With DFT (r2SCAN), we obtain for LaRh4Pb12 in Im-3 a cell volume per atom of 27.1 A^3/atom.
With DFT (r2SCAN), we obtain for monoclinic Co5F14 in C2 a cell volume per atom of 13.8 A^3/atom.
Calculations on trigonal K2Ga2O7B2 in P321 with hybrid DFT (HSE06) yield a heat of formation of -2.24 eV atom⁻¹.
With DFT (PBE), we obtain for trigonal Hg2BaAs2 in P-3m1 a computed band-gap energy of 0.00 eV.
Calculations on orthorhombic Rh5BaSb3 in Cmcm with DFT (r2SCAN) yield a heat of formation of -0.60 eV atom⁻¹.
Calculations on SnCl2F2 in I4/mmm with hybrid DFT (HSE06) yield a computed band-gap energy of 3.96 eV.
Calculations on hexagonal VO (vanadium monoxide) in P63/mmc with PBE+U yield a cell volume per atom of 10.4 A^3/atom. In the lab, VO (Fm-3m) shows a volume of 8.57 Å³/atom (diffraction).
Calculations on monoclinic Zn2Rb2O3 in C2/m with DFT (r2SCAN) yield a cell volume per atom of 16.4 A^3/atom.
Calculations on tetragonal BePaGe in P4/nmm with DFT (r2SCAN) yield a heat of formation of -0.20 eV atom⁻¹.
Calculations on kyawthuite (BiSbO4) in C2/c with r2SCANh yield a computed direct band gap of 3.79 eV, a crystal density of 8.19 g cm⁻³ and a decomposition energy (negative if stable) of 69 meV per atom.
With DFT (r2SCAN), we obtain for B-tantalum pentoxide a cell volume per atom of 12.0 A^3/atom. In the lab, Ta2O5 (Pmmm) shows a volume of 12.73 Å³/atom (diffraction).
Calculations on orthorhombic SbTeI (antimony telluroiodide) in Pnma with r2SCAN+rVV10 yield a cell volume per atom of 35.6 A^3/atom. When SbTeI (C2/m) is measured, the volume is 34.63 Å³/atom (diffraction).
Calculations on hexagonal Al3ZrLa2 in P63/mmc with DFT (r2SCAN) yield a net magnetization of 0.00 μB/atom.
With DFT (r2SCAN), we obtain for CsCuCrF6 in P41 a crystal density of 4.38 g cm⁻³, a decomposition energy (negative if stable) of -19 meV per atom and an E_coh of 4.22 eV atom⁻¹.
With DFT (r2SCAN), we obtain for LaReN3 in Pm-3m a cell volume per atom of 12.3 A^3/atom.
With DFT (r2SCAN), we obtain for Sr2BeMnN4 in Cmc21 a net magnetization of 0.00 μB/atom.
With DFT (r2SCAN), we obtain for monoclinic CrCo3KO8 in Cm a maximum atomic magnetic moment μ_max of 1.71 μ_B, a saturation magnetization of 0.00 T, an absolute spin polarisation at the Fermi level of 100 % and an energy change from FM to the most stable non-FM ordering of -18 meV per magnetic atom.
Calculations on Cs2HgSiTe4 in I-42m with r2SCAN+rVV10 yield a crystal density of 5.56 g cm⁻³, a decomposition energy (negative if stable) of 0 meV per atom and an E_coh of 2.82 eV atom⁻¹.
Calculations on tetragonal GaBa2AgO4 in P4/mmm with hybrid DFT (HSE06) yield a computed band-gap energy of 2.75 eV.
With r2SCAN+U, we obtain for monoclinic FeNi3LiO5 in Cm a net magnetization of 0.00 μB/atom.
With hybrid DFT (HSE06), we obtain for MgGe(BO3)2 in R-3 a heat of formation of -2.36 eV atom⁻¹.
With hybrid DFT (HSE06), we obtain for rhombohedral ErKO2 in R-3m (remark: 4f levels left out) a computed direct band gap of 5.84 eV.
With r2SCAN+U, we obtain for trigonal Ba3MnNb2O9 (barium manganese niobate) in P-3m1 a net magnetization of 0.00 μB/atom. In the lab, Ba3MnNb2O9 (P-3m1) shows a saturation moment per atom of 0.3267 μB (polycrystal, in a saturating field, 1.5 K, dc magnetization up to 35 T).
Calculations on tetragonal ZnBa2Se2F2 in P-4m2 with r2SCANh yield a cell volume per atom of 23.4 A^3/atom.